Calculated properties

With BLYP, we obtain for CaPtLi2 (P4/mmm) (remark: without LO-TO splitting) a highest-frequency Γ mode without LO–TO splitting of 382 cm⁻¹.
Calculations on B4P2AsSb (P3m1) with r²SCAN (remark: without LO-TO splitting) yield a highest-frequency Γ mode without LO–TO splitting of 765 cm⁻¹.
Calculations on Mg4Ag3In (P4/mmm) with GGA-PBEsol (remark: without LO-TO splitting) yield a highest-frequency Γ mode without LO–TO splitting of 256 cm⁻¹.
Calculations on orthorhombic B19 TiNi with MACE-MPA-0 (machine-learned potential) (remark: without LO-TO splitting) yield a highest-frequency Γ mode without LO–TO splitting of 244 cm⁻¹.
With r²SCAN, we obtain for TiIrRhPt (Pmmm) (+3% uniaxial deformation along [100]) (remark: without LO-TO splitting) a highest-frequency Γ mode without LO–TO splitting of 218 cm⁻¹.
Calculations on Cd2Sn2AsP2Sb (C2) with PET-OMat-S (machine-learned potential) (remark: without LO-TO splitting) yield a highest-frequency Γ mode without LO–TO splitting of 294 cm⁻¹.
Calculations on CdAlAsTe (R3m) with PET-OMAD-S (machine-learned potential) (remark: without LO-TO splitting) yield a highest-frequency Γ mode without LO–TO splitting of 312 cm⁻¹.
With GGA-PBEsol, we obtain for LaCo2Ge2 (I4/mmm) (remark: without LO-TO splitting) a highest-frequency Γ mode without LO–TO splitting of 287 cm⁻¹.
With PET-OMAD-S (machine-learned potential), we obtain for Y2SiTe (P4/mmm) (remark: without LO-TO splitting) a highest-frequency Γ mode without LO–TO splitting of 235 cm⁻¹.
Calculations on Zn3SnS4 (I-42m) with HSE (remark: without LO-TO splitting) yield a highest-frequency Γ mode without LO–TO splitting of 305 cm⁻¹.
Calculations on ZrTaPt (P4/nmm) with HSE (remark: without LO-TO splitting) yield a highest-frequency Γ mode without LO–TO splitting of 208 cm⁻¹.
Calculations on MnAl (Pm-3m) (ε_biax = -0.8% in the (110) plane) with HSE (remark: without LO-TO splitting) yield a highest-frequency Γ mode without LO–TO splitting of 294 cm⁻¹.
Calculations on MnRuPtAl (F-43m) with PET-OMat-S (machine-learned potential) (remark: without LO-TO splitting) yield a highest-frequency Γ mode without LO–TO splitting of 291 cm⁻¹.
Calculations on Rb2PbCd2S4 (C2/m) with HISS (remark: without LO-TO splitting) yield a highest-frequency Γ mode without LO–TO splitting of 303 cm⁻¹.
Calculations on BaCaAsBr (R-3m) with PET-OMat-S (machine-learned potential) (remark: without LO-TO splitting) yield a highest-frequency Γ mode without LO–TO splitting of 202 cm⁻¹.
Calculations on CuF3 (P6322) (under biaxial strain of -3% in the (10-10) plane, other dimensions fixed) with r²SCAN (remark: without LO-TO splitting) yield a highest-frequency Γ mode without LO–TO splitting of 579 cm⁻¹.
As measured, unstrained V2O5 (Pmmn) has a highest zone-centre phonon of 992 cm⁻¹ (Raman spectroscopy). With GGA-PBEsol, we obtain for alpha-V2O5 (Pmmn) (+1.5% shear strain between [010] and [100]) (remark: without LO-TO splitting) a highest-frequency Γ mode without LO–TO splitting of 1032 cm⁻¹.
With SevenNet-0 (machine-learned potential), we obtain for Lu6WS12 (R-3) (remark: without LO-TO splitting) a highest-frequency Γ mode without LO–TO splitting of 386 cm⁻¹.
With r²SCAN, we obtain for BeZn5Te6 (P3m1) (remark: without LO-TO splitting) a highest-frequency Γ mode without LO–TO splitting of 459 cm⁻¹.
With PET-OMat-S (machine-learned potential), we obtain for Mg3Hf2Ru (P4/mmm) (remark: without LO-TO splitting) a highest-frequency Γ mode without LO–TO splitting of 230 cm⁻¹.
Calculations on BeMgSn2P4 (I-42m) (cell parameters taken from BeMgSn2As4) with r²SCAN (remark: without LO-TO splitting) yield a highest-frequency Γ mode without LO–TO splitting of 434 cm⁻¹.
With GGA-PBEsol, we obtain for Ta3W5 (Im-3m) (remark: without LO-TO splitting) a highest-frequency Γ mode without LO–TO splitting of 212 cm⁻¹.
With GGA-PBEsol, we obtain for Mo2CrMn3 (R-3m) (remark: without LO-TO splitting) a highest-frequency Γ mode without LO–TO splitting of 360 cm⁻¹.
Calculations on Cd3PBr2Cl (Pm) with GGA-PBEsol (remark: without LO-TO splitting) yield a highest-frequency Γ mode without LO–TO splitting of 353 cm⁻¹.